orthorhombic Pd2PtZn3 (Cmmm, #65)
functional: r²SCAN
cell volume per atom: 14.0 Å³ per atom

tetragonal Ti16N15 (P4/mmm, #123)
functional: r²SCAN
enthalpy of formation: -1.91 eV/atom

tetragonal GaAlP2 (P-4m2, #115)
functional: optB86b-vdW
cell volume per atom: 20.6 Å³ per atom

trigonal EuCd2P2 (P-3m1, #164), U: 5, valence: 2
functional: r²SCAN+U, with Eu²⁺ and U = 5 eV
highest filled 4f level in r2SCAN+U: -1.3 eV
lowest-lying empty 4f level position calculated with r2SCAN + Hubbard U: 9.0 eV

Si: the Si(001) surface with 1 Cl, 2 F and 1 H added, structure c1ff77
functional: our DFT code (PBEsol)
energy relative to the initial configuration: -1.79 eV

B2 HfRu (Pm-3m)
functional: GGA-PBE
cell volume per atom: 17.1 Å³ per atom
observed: volume 16.90 Å³/atom (diffraction)

H2N–Si–Si(NH)–Cl dimers at +1.5% strain
functional: GGA-PBE
strain and steric energy penalty: 0.94 eV per dimer
ionization potential (IP): 4.67 eV

monoclinic HfZrGe2 (P2_1/m, #11), (210) slab
functional: learned potential, on a structure that it relaxed and DFT didn't
machine-learning force field (MLFF) adsorption energy ΔE_ads of H at a geometry relaxed only with the MLFF: -0.14 eV
machine-learning force field (MLFF) adsorption energy ΔE_ads of N at a geometry relaxed only with the MLFF: -0.60 eV
ΔΔE_ads(H − N) with both relaxation and energies from a machine-learning interatomic potential and no DFT relaxation: 0.46 eV

zavaritskite (BiOF) (P4/nmm)
functional: r²SCAN+rVV10
enthalpy of formation: -2.01 eV/atom

cubic disodium tungstate (Fd-3m, #227), ion: Na, by: vacancy, directions: 1
functional: r²SCAN (on a learned potential's structures, which DFT didn't relax again where its forces were small, with any size correction from that potential's own relaxations)
sodium vacancy migration energy: 0.56 eV

monoclinic K6Gd4O9 (P2/m, #10)
functional: a learned potential, harmonic, on a structure that the potential relaxed and DFT didn't
minimum optical mode frequency at Γ from a machine-learning force field (MLFF, imaginary modes negative): 35 cm-1
ML-potential frequency of the top Gamma-point phonon excluding the LO shift: 485 cm-1
minimum phonon frequency over cell-doubling q-points with a machine-learned interatomic potential (negative values denote imaginary frequencies): 16 cm-1
imaginary soft-mode frequency from an ML potential (most negative value, 0 if none): 0 cm-1
phonon ω_max (MLIP): 505 cm-1
⟨ωph⟩ (ML potential): 233 cm-1

Li–O in 10 nm of Ga22In14N36
functional: VASP (PBE+U)
defect level above the VBM: 0.6923 eV
nonradiative electron capture barrier: 0.198 eV
log10 of the SRH recombination lifetime: -7.11 s
log10 of the internal quantum efficiency (IQE) at 10 A/cm²: 1.57 %

CuAlTe2 (P-4m2), (001) surface
functional: r²SCAN+rVV10
ionisation potential from a semi-local functional: 4.59 eV
depth of the conduction band minimum below the vacuum level in semilocal DFT: 3.32 eV

BAs containing 10^19.25 Be atoms/cm³, grown at 900 °C and anion richness 1 (0 = anion-poor, 1 = anion-rich)
functional: VASP (PBEsol with hybrid band edges)
remark: an upper limit
log₁₀ of the charge carried by compensating defects in e per cm³: 12

monoclinic Li3AlSe3 (Pm, #6)
functional: r²SCAN
total magnetic moment per atom: 0.00 μB/atom

orthorhombic KPb4LaF12 (Cmmm, #65)
functional: r²SCAN
cell volume per atom: 17.2 Å³ per atom

trigonal CoCuGa3 (P3m1, #156)
functional: GGA-PBE
cell volume per atom: 14.6 Å³ per atom

CsCl-type strontium monotelluride (Pm-3m, #221)
functional: r²SCAN+rVV10
ρ: 5.37 g/cm^3
formation energy with respect to competing phases: 250 meV/atom
cohesion energy: 4.01 eV/atom
observed: SrTe (Fm-3m): cohesive energy 3.58 eV per atom; SrTe (rock-salt, Fm-3m): density 4.83 g/cm³

orthorhombic AsClF4 (Imm2, #44)
functional: r²SCAN+rVV10
mh* along the heaviest direction: 40.56 m₀
separation ΔE between the top valence band and the next lower band at the hole band edge: 0.52 eV
minimum interband spacing to the next-higher band over near-edge electron states: 3.95 eV
minimum splitting between the top two valence bands near the VBM: 0.22 eV

monoclinic Tl2HfS3 (P2_1/m, #11)
functional: r²SCAN+rVV10
ρ: 7.54 g/cm^3
formation energy with respect to competing phases: -13 meV/atom
cohesion energy: 4.61 eV/atom

orthorhombic Na5GdO4 (Pmmn, #59)
functional: r²SCAN
cell volume per atom: 16.2 Å³ per atom

hexagonal NdPt2Sn (P6_3/mmc, #194), (10-13) slab
functional: RPBE
remark: relaxed again to a volume 9% larger than its try's
RPBE-calculated adsorption energy E_ads for CH3: 0.52 eV

K2SnO3 (Pnma), start: r²SCAN
functional: GW (G0W0 from r²SCAN)
calculated VBM–CBM gap: 4.88 eV

GaSb at a strain of +0.1%
functional: HSE with spin-orbit coupling, exact exchange interpolated by composition
intervalley separation from Γ to the lowest X or L valley: 0.173 eV